According to PBE, trigonal lanthanum lutetium oxide in #156 (-0.8% uniaxial strain along [0001]) has an elastic strain energy of 0.385 meV/atom and a σ<sub>uniaxial</sub> (tensile > 0) of -0.861 GPa.

According to PBE, MgCd5S3Te3 in Pm (+1.2% biaxial strain in the (001) plane) has an elastic strain energy of 1.852 meV/atom and an average in-plane stress (tensile positive) of 0.906 GPa.

At the PBE+D3(BJ) level, In3GaTeSe3 in P3m1 (-1% uniaxial strain along [11-20]) shows a mean lateral strain ε<sub>lat</sub> of 0.269 %.

At the PBE level, a 2D slab of ordered Bi<sub>2</sub>Se<sub>0.5</sub>S<sub>2.5</sub> shows a mean nearest-neighbour distance of 2.631 Å, a vertical height h between the lowest and highest atoms of 6.753 Å, a length of lattice vector a of 3.971 Å, a unit-cell parameter b of 14.83 Å and an average distance from the Bi site to its first coordination shell of 2.993 Å.

At the rev-vdW-DF2 level, rhombohedral ordered Si<sub>3.5</sub>Ge<sub>1.5</sub>C<sub>2</sub> in #160 (at 1.5 GPa) shows a DOS near E<sub>F</sub> (about ±0.4 eV) of 0.247 states/eV per atom.

At the PBE+D3(BJ) level, HfSSe in Pm (-0.5% biaxial strain in the (001) plane) shows an atomic volume of 22.7 A^3/atom.

According to PW91, B2 ScAl in Pm-3m (-0.5% biaxial strain in the (001) plane) has a DOS near E<sub>F</sub> (about ±0.2 eV) of 0.404 states/eV per atom and a Fermi velocity averaged over the Fermi surface of 4.461 10⁵ m/s.

At the r2SCAN level, monoclinic ordered Hf<sub>0.4</sub>Ti<sub>0.6</sub>N in #12 (-2.4% biaxial strain in the (001) plane) shows a calculated band-gap energy of 0.00 eV.

At the r2SCAN level, MgNiFe4O8 in R3m (-1.6% biaxial strain in the (0001) plane) (remark: not the ground state; doubtful) shows an elastic strain energy of 5.802 meV/atom.

According to GFN1-xTB (tight binding), orthorhombic ordered Ta<sub>0.5</sub>Nb<sub>0.5</sub>WSe<sub>4</sub> in #25 (-1.2% biaxial strain in the (010) plane) has a DOS near E<sub>F</sub> (about ±0.4 eV) of 0.488 states/eV per atom, an elastic strain energy of 2.867 meV/atom and an average in-plane stress (tensile positive) of -2.057 GPa.

According to MACE-MPA-0 (machine-learned potential), hexagonal ordered Hf<sub>0.5</sub>Zr<sub>0.5</sub> in #187 (at 4.5 GPa) has an atomic volume of 22.1 A^3/atom.

According to MACE-MPA-0 (machine-learned potential), Ge2Sn2SeTe3 in P4/mmm (remark: without LO-TO splitting) has a maximum zone-center phonon frequency (no LO-TO splitting) of 131 cm^-1.

At the PBE level, cubic Au<sub>2</sub>NiAg in #216 (at 10 GPa) shows an atomic volume of 15.3 A^3/atom.

At the PBE level, cubic zinc telluride in #216 (remark: doubtful) shows an ε<sub>s</sub> of 12.1. As measured, it has a static permittivity of 10.4 (zincblende).

According to PET-OMAD-S (machine-learned potential), YSc6InN8 in Cmmm (+4.5% biaxial strain in the (001) plane) has an atomic volume of 12.6 A^3/atom.

At the PBEsol level, orthorhombic BaSnTi<sub>2</sub>O<sub>6</sub> in #25 (remark: doubtful) shows a CBM effective mass of 0.82 m0.

According to PBEsol, Ga5BAs6 in P3m1 (+3% biaxial strain in the (10-10) plane, other dimensions held) has an average in-plane stress (tensile positive) of 4.822 GPa.

At the PBE level, tetragonal ordered SrZr<sub>0.5</sub>Ti<sub>0.5</sub>O<sub>3</sub> in #87 shows a ΔH<sub>f</sub> of -3.34 eV atom⁻¹.

According to PBEsol, rhombohedral HfSn<sub>3</sub>S<sub>8</sub> in #166 (+1% biaxial strain in the (0001) plane) has a directionally averaged hole effective mass (harmonic mean) of 1.009 m0, an elastic strain energy of 1.068 meV/atom and an average in-plane stress (tensile positive) of 0.895 GPa.

According to AM05, rhombohedral ordered KCl<sub>0.5</sub>Br<sub>0.5</sub> in #166 (+1% biaxial strain in the (0001) plane, other dimensions held) has a directionally averaged hole effective mass (harmonic mean) of 1.865 m0, an elastic strain energy of 0.723 meV/atom and an average in-plane stress (tensile positive) of 0.326 GPa.

At the PBEsol level, a 2D slab of tungsten ditelluride (-0.5% biaxial strain in its plane) shows a mean nearest-neighbour distance of 2.705 Å, a vertical height h between the lowest and highest atoms of 3.636 Å, a shortest Te–neighbor distance in the first coordination shell of 2.705 Å and a longest Te–neighbour distance in the first coordination sphere of 2.705 Å.

According to PBE, rhombohedral Sr<sub>5</sub>Al<sub>9</sub> in #166 (+1% biaxial strain in the (0001) plane) has an atomic volume of 25.7 A^3/atom. Measurements on unstrained Sr5Al9 (R-3m) find a volume of 25.47 Å³/atom (diffraction).

According to r²SCAN+D3(BJ), trigonal NbSeS in #164 has an atomic volume of 20.8 A^3/atom.

According to PBEsol, tetragonal LiCuS in #131 has a D<sub>calc</sub> of 4.072 g/cm³ and a mean nearest-neighbour distance of 2.387 Å.

At the r2SCAN level, orthorhombic ordered W<sub>0.5</sub>Mo<sub>0.5</sub>N in #25 (-2% biaxial strain in the (100) plane) shows a DOS near E<sub>F</sub> (about ±0.2 eV) of 0.498 states/eV per atom, an elastic strain energy of 20.32 meV/atom and an average in-plane stress (tensile positive) of -16.39 GPa.

According to PBEsol, orthorhombic InCuO in #67 has an atomic volume of 16.8 A^3/atom.

At the GFN1-xTB (tight binding) level, Ge3Si in P63mc (+4.5% shear strain between [0001] and [1-100]) shows a lowest optical phonon frequency at Γ (imaginary shown as negative) of 43.44 cm^-1.

At the PET-OMAD-S (machine-learned potential) level, ilmenite NaSbO3 in R-3 (+1.2% biaxial strain in the (0001) plane) shows an elastic strain energy of 3.171 meV/atom and an average in-plane stress (tensile positive) of 3.162 GPa.

At the PBE level, trigonal ScAu<sub>2</sub>CrO<sub>4</sub> in #164 shows a largest atomic spin magnetic moment of 2.886 μB.

According to PBE, orthorhombic SnWO<sub>5</sub> in #26 (remark: doubtful) has a directionally averaged hole effective mass (harmonic mean) of 4.059 m0.

According to PBE, tetragonal vanadium dioxide in #141 has a DOS near E<sub>F</sub> (about ±0.2 eV) of 0.671 states/eV per atom, a spin polarisation of the electronic states near the Fermi level of 98.94 % and a largest atomic spin magnetic moment of 1.081 μB.

According to revTPSS, gamma-titanium aluminide (+2% uniaxial strain along [100]) has an atomic volume of 16.0 A^3/atom.